Simulation summary

Task: estimate the SevenNet-0 (machine-learned potential) result for hexagonal SZn.
Answer: bulk modulus 70 GPa
In the lab, it shows a bulk modulus of 76 GPa (single crystal).

Task: estimate the DFT-PBEsol result for AuAg3In4 in P3m1 (+2.4% uniaxial strain along [0001]).
Answer: cell volume per atom 20.3 Å3/atom